Calculated properties

SevenNet-l3i5 (machine-learned potential) run on KFeHf2O6 in Amm2 finished: volume = 14.0 A^3/atom
MACE-MPA-0 (machine-learned potential) run on Ca5Si3 in I4/mcm finished: volume = 26.9 A^3/atom [measured: volume = 27.13 Å³/atom (diffraction)]
MACE-MPA-0 (machine-learned potential) run on LuYIn₂O₆ in Imm2, orthorhombic finished: volume = 13.7 A^3/atom
MACE-MPA-0 (machine-learned potential) run on Ti₃Al₅ in Pmmm, orthorhombic, +3% (001) biaxial strain finished: volume = 16.4 A^3/atom
MACE-MPA-0 (machine-learned potential) run on HgSnSTe in P4/mmm, at 1.5 GPa finished: volume = 26.8 A^3/atom
PET-OMat-S (machine-learned potential) run on ThRh2 in P63/mmc, at 4.5 GPa finished: volume = 18.7 A^3/atom [measured: ThRh2 (P63/mmc) at ambient pressure: volume = 18.09 Å³/atom (diffraction)]
r²SCAN run on InBPAs in Pmm2, orthorhombic finished: volume = 19.0 A^3/atom
PBEsol run on Fe₃CoNi₈ in Pmmm, orthorhombic finished: volume = 10.6 A^3/atom
PBE run on TmFe₉Cu₂ in R3̄m, rhombohedral finished: volume = 13.0 A^3/atom
SevenNet-0 (machine-learned potential) run on Hf₂TiGeO₈ in Cm, monoclinic, -0.5% (001) biaxial strain finished: volume = 13.2 A^3/atom
PBEsol run on Ba₃SrTe₄ in Pm3̄m, cubic finished: volume = 40.5 A^3/atom
PET-MAD-S 1.6 (machine-learned potential) run on TaNb₃C₄ in Pmm2, orthorhombic finished: volume = 11.6 A^3/atom
PET-OMat-S (machine-learned potential) run on Ta₂NbWO₈ in C2/m, monoclinic, +2.4% (001) biaxial strain (remark: doubtful: it relaxed to a cell whose proportions differ from the given one's by over 8%) finished: volume = 12.5 A^3/atom
PBE run on Cs2PdI6 in Fm-3m finished: volume = 44.4 A^3/atom
PET-MAD-S 1.6 (machine-learned potential) run on Sn in Ia3̄, cubic finished: volume = 32.2 A^3/atom [measured: Sn (I41/amd): volume = 27.05 Å³/atom (diffraction)]
r²SCAN run on CsCl-type CoSi in Pm3̄m, cubic finished: volume = 10.6 A^3/atom
PET-OMat-S+D3(BJ) (machine-learned potential) run on Ag₂O₃ in Fdd2, orthorhombic, +1.6% [001] uniaxial strain finished: volume = 12.6 A^3/atom [measured: unstrained Ag2O3 (Fdd2): volume = 12.36 Å³/atom (diffraction)]
PET-OMAD-S (machine-learned potential) run on SnGeN₂ in Ima2, orthorhombic finished: volume = 13.8 A^3/atom
GFN1-xTB (tight binding) run on CuPt-ordered Ga2PAs in R3m finished: volume = 23.2 A^3/atom
PBE+D3(BJ) run on SnCuO2 in P4/nmm finished: volume = 14.4 A^3/atom
LDA run on willemite-II Si₃N₄, -2% [111] uniaxial strain finished: volume = 9.4 A^3/atom [measured: unstrained Si3N4 (P63/m): volume = 10.39 Å³/atom (200 K, diffraction)]
Stillinger-Weber (force field) run on wurtzite ZnSe in P63mc, +3% biaxial strain in the (0001) plane finished: volume = 23.6 A^3/atom [measured: unstrained ZnSe (P63mc): volume = 22.39 Å³/atom (diffraction)]
PBE run on Cu₂MgHfS₄ in P3̄m1, trigonal finished: volume = 21.1 A^3/atom
PET-OMAD-S (machine-learned potential) run on Hf₂Ti₂C₃N in R3̄m, rhombohedral finished: volume = 10.9 A^3/atom